| crystal | space group | system | theory | remark | result | measured |
|---|---|---|---|---|---|---|
| L12 FePt3 | Pm-3m | +1.5% uniaxial strain along [110] | MACE-MPA-0 (machine-learned potential) | not the ground state | volume 15.0 Å³ per atom | unstrained FePt3 (Pm-3m): volume 14.42 Å³/atom (diffraction) |
| monoclinic W2Ru2CN | Pm | - | vdW-DF-cx | - | density of states within about 0.2 eV of the Fermi level 0.507 states/eV per atom | - |